Calculated properties

| formula | symmetry | system | functional | result | observed |
|---|---|---|---|---|---|
| CrWS2Se2 | P3m1, no. 156 | As on the S site (As_{S}) (next to 3 Cr), -2% biaxial strain in the (0001) plane, 1/8 doping | PBE+D3(BJ) | lattice constant a 3.097 Å; lattice constant c 12.29 Å; mean distance from the doped site to its 3 nearest neighbours 2.419 Å; change in volume per atom -0.968 % | - |
| W3GeSi5 | Imm2, no. 44 | As on the Si site (As_{Si}) (next to 5 Si and 5 W), on 1 of 15 sublattice sites | GGA-PBE | lattice constant a 3.258 Å; lattice constant b 9.775 Å; lattice constant c 7.973 Å; mean distance from the doped site to its 10 nearest neighbours 2.679 Å; change in volume per atom 0.993 % | - |
| Sn2TiHfS8 | C2/m, no. 12 | - | GGA-PBEsol | lattice constant a 12.32 Å; lattice constant b 7.293 Å; lattice constant c 7.032 Å; β of the conventional cell 123.3 ° | - |
| cubic BaSnO3 | Pm-3m | - | r²SCAN | lattice constant a 4.136 Å | a = 4.116 Å (cubic perovskite) |
| GeTiO3 | - | Li substituting for Ge in a sheet, 1 in 6 | GGA-PBEsol | lattice constant a 5.017 Å; height between the outermost atoms 4.039 Å; mean distance from the doped site to its 3 nearest neighbours 1.913 Å; change in area per atom 1.415 % | - |
| Ga4ZnCdO8 | F-43m, no. 216 | Ge on the Ga site (Ge_{Ga}), on 1 of 8 sublattice sites | GGA-PBEsol | lattice constant a 8.542 Å; mean distance from the doped site to its 6 nearest neighbours 1.954 Å; change in volume per atom 1.402 % | - |
| SnAu5 | R32, no. 155 | - | GGA-PBE | lattice constant a 5.154 Å; lattice constant c 14.78 Å | a = 5.092, c = 14.333 Å (diffraction) |
| RuO2 | P42/mnm | - | GGA-PBEsol | lattice constant a 4.468 Å; lattice constant c 3.092 Å | a = 4.51, c = 3.11 Å (tetragonal) |
| alpha-NaS | P-62m | - | GGA-PBEsol | lattice constant a 7.589 Å; lattice constant c 5.268 Å | a = 7.629, c = 5.394 Å (α, Na2O2 type, X-ray diffraction) |
| MoNbSe2Te2 | P3m1, no. 156 | Fe on the Mo site (Fe_{Mo}), on 1 of 4 sublattice sites | rev-vdW-DF2 | lattice constant a 3.496 Å; lattice constant c 13.32 Å; mean distance from the doped site to its 6 nearest neighbours 2.569 Å; change in volume per atom -0.860 % | - |
| Al5CuMo2 | P4/mmm, no. 123 | - | GGA-PBE | lattice constant a 3.779 Å; lattice constant c 8.284 Å | - |
| Cd3S2Se | Imm2, no. 44 | - | r²SCAN | lattice constant a 4.220 Å; lattice constant b 12.66 Å; lattice constant c 5.963 Å; density 5.006 g/cm³; mean distance to the nearest neighbour 2.564 Å; shortest distance between two atoms 2.548 Å | - |
| Heusler TiFe2Sn | Fm-3m | - | GGA-PBEsol | lattice constant a 5.968 Å | a = 6.074 Å (diffraction) |
| chalcopyrite BeSiAs2 | I-42d, no. 122 | - | r²SCAN | lattice constant a 5.343 Å; lattice constant c 10.64 Å | - |
| antiperovskite AlSc3N | - | Fe on the Al site (Fe_{Al}), on 1 of 7 sublattice sites | GGA-PBEsol | lattice constant a 4.373 Å; mean distance from the doped site to its 12 nearest neighbours 3.032 Å; change in volume per atom -0.157 % | - |
| AlIn5P5As | P3m1, no. 156 | - | GGA-PBEsol | lattice constant a 4.132 Å; lattice constant c 20.25 Å | - |
| ZnMg2O3 | P3m1, no. 156 | Al on the Zn site (Al_{Zn}) (site 1 of 2), on 1 of 6 sublattice sites | LDA | lattice constant a 3.235 Å; lattice constant c 15.22 Å; mean distance from the doped site to its 4 nearest neighbours 1.792 Å; change in volume per atom 0.187 % | - |
| Ni16V6Si7 | Fm-3m, no. 225 | Zn on the Si site (Zn_{Si}) (site 2 of 2), on 1 of 7 sublattice sites | GGA-PBE | lattice constant a 11.09 Å; mean distance from the doped site to its 8 nearest neighbours 2.299 Å; change in volume per atom 0.886 % | - |
| cubic perovskite CaSnO3 | Pm-3m | - | GGA-PBE | lattice constant a 4.064 Å | a = 3.945 Å (diffraction) |
| Cd2AsBr | P3m1 | - | GGA-PBEsol | lattice constant a 4.165 Å; lattice constant c 7.066 Å; density 5.939 g/cm³; mean distance to the nearest neighbour 2.710 Å; shortest distance between two atoms 2.687 Å | - |
| LuCu5 | I-4m2 | under -2% of biaxial strain in the (001) plane | GGA-PBEsol | lattice constant a 4.776 Å; lattice constant c 6.998 Å | - |
| CrMnSb2 | P-3m1 | V substituting for Cr, 25% V | GGA-PBE | lattice constant a 4.049 Å; lattice constant c 5.750 Å; mean distance from the doped site to its 8 nearest neighbours 2.778 Å; change in volume per atom 0.663 % | - |
| cubic PbCsCl3 | - | - | r²SCAN | lattice constant a 5.674 Å; density 4.059 g/cm³; mean distance to the nearest neighbour 3.072 Å; mean distance from Cl to its 2 nearest neighbours 2.837 Å | a = 5.605 Å (perovskite, high-temperature form, above 47 C), density 4.168 g/cm³ (cubic perovskite, 323 K, X-ray density) |
| ZnGeP2 | P-4m2 | - | r²SCAN | lattice constant a 3.804 Å; lattice constant c 5.479 Å | - |